r²SCAN gives RbIF6 (R-3m) a density of 3.839 g/cm³, a mean distance to the nearest neighbour of 2.118 Å, a lattice constant a of 7.892 Å and a mean distance from the I site to its 6 nearest neighbours of 1.996 Å.

r²SCAN gives CsIrTe2 (P-3m1) a density of 7.718 g/cm³, a mean distance to the nearest neighbour of 2.977 Å, a lattice constant a of 4.141 Å, a lattice constant c of 8.406 Å and a mean distance from the Te site to its 3 nearest neighbours of 2.709 Å.

r²SCAN gives chalcopyrite BeSnAs2 (I-42d) a density of 5.182 g/cm³, a mean distance to the nearest neighbour of 2.363 Å, a lattice constant a of 5.612 Å, a lattice constant c of 11.29 Å and a mean distance from the Be site to its 4 nearest neighbours of 2.278 Å.

HSE predicts that orthorhombic scandium orthoaluminate (Pmn2_1, orthorhombic) has a density of 2.443 g/cm³, a mean distance to the nearest neighbour of 1.775 Å, a lattice constant a of 3.184 Å, a lattice constant b of 5.052 Å, a lattice constant c of 10.13 Å and a mean distance from the Sc site to its 4 nearest neighbours of 1.968 Å. Experimentally, ScAlO3 (perovskite, Pnma) has a density of 4.28 g/cm³.

r²SCAN predicts that cubic ScPtRhIn (F-43m, cubic) has a density of 11.22 g/cm³, a mean distance to the nearest neighbour of 2.802 Å, a lattice constant a of 6.471 Å and a mean distance from the Rh site to its 8 nearest neighbours of 2.802 Å.

GGA-PBEsol predicts that Y2Ni2Al (Immm) has a density of 5.884 g/cm³, a mean distance to the nearest neighbour of 2.633 Å, a lattice constant a of 4.129 Å, a lattice constant b of 5.333 Å, a lattice constant c of 8.260 Å and a mean distance from the Y site to its 15 nearest neighbours of 3.155 Å.

GGA-PBEsol gives triclinic AuCuInGaTeSe3 (P1, triclinic) a density of 6.625 g/cm³, a mean distance to the nearest neighbour of 2.466 Å, a lattice constant a of 5.902 Å, a lattice constant b of 5.912 Å, a lattice constant c of 7.129 Å and a mean distance from Te to its 4 nearest neighbours of 2.653 Å.

r²SCAN gives PdMgF6 (R-3) a density of 4.236 g/cm³, a mean distance to the nearest neighbour of 1.923 Å, a lattice constant a of 4.953 Å, a lattice constant c of 13.55 Å and a mean distance from the Mg site to its 6 nearest neighbours of 1.989 Å. Measurements on PdMgF6 (R-3) find a density of 4.21 g/cm³ (LiSbF6 type, X-ray) and a = 4.98, c = 13.48 Å (diffraction).